Formula & Space group & Case & experiment & Method & Calculated band gap [eV] \\
\hline
Zr2MoRh & P4/mmm & on the lattice of Zr2MoAg & - & vdW-DF3-opt1 & 0.00 \\
ε-FeSi-type nickel monosilicide & - & -2% biaxial strain parallel to (001) & unstrained NiSi (Pnma): band gap 0 eV (metallic, no gap) & SCAN+rVV10 & 0.00 \\
InGaAl4N6 & #8 & - & - & HSEsol+SOC & 3.58 \\
CaCdSi & #63 & - & - & r2SCAN-L & 0.00 \\
Rb2AsOF5 & I4mm & +1% biaxial strain in the (110) plane & - & HISS & 6.52 \\
NaLaBi2O6 & R3 & - & - & GGA-PBEsol & 0.65 \\
Hf2GeSiO8 & #35 & constrained to the Hf2SnSiO8 lattice & - & HSE & 4.21 \\
GeSi5 & #156 & -0.75% biaxial strain parallel to (0001) & - & r²SCAN & 0.68 \\
ScMnCo4 & #216 & - & - & HSE & 0.00 \\
Ca2Nb2O7 (calcium pyroniobate) & #36 & - & Ca2Nb2O7 (phase not stated): band gap 4.3 eV (powder) & HSE & 4.51 \\
Sc3Sb2Se & #71 & uniaxial [100] strain of -3.6%, laterally clamped & - & HSE & 0.00 \\
Pb2Fe2OS2F2 & I4/mmm & -3% biaxial strain in the (001) plane & - & BEEF-vdW & 0.00 \\
RhPdAg4 & #47 & - & - & GGA-PBEsol & 0.00 \\
fluorite-type strontium chloride & - & - & band gap 7.5 eV & WC & 5.19 \\
In4S2Te3Se & P1 & +2% biaxial strain in the (010) plane, other dimensions held & - & HSE & 1.92 \\
CsKH2S2 & Pm & +2% biaxial strain in the (100) plane & - & evGW@r2SCAN & 6.34 \\
Sr2CdB2O6 & #12 & - & - & evGW0@r2SCAN & 5.74 \\
NbAu4 & #12 & - & - & HISS & 0.00 \\
V3In & #223 & P = 6 GPa & V3In (A15, Pm-3n) at ambient pressure: band gap 0 eV (a metal, no gap) & HSEsol+SOC & 0.00 \\
AgGaSe2 & P-4m2 & - & AgGaSe2 (I-42d): band gap 1.76 eV (powder, room-temperature reflectance) & B1WC & 0.84 \\
InGaPSb & #156 & -1% biaxial strain parallel to (0001) & - & HSE & 0.00 \\
Pb2MnTeO6 & #225 & constrained to the Ba2MnTeO6 lattice & - & HSE12 & 3.30 \\
Ni2CuGa & #123 & - & - & HSE & 0.00 \\
CaMgTe2 & #63 & - & - & DD-RSH-CAM & 2.58 \\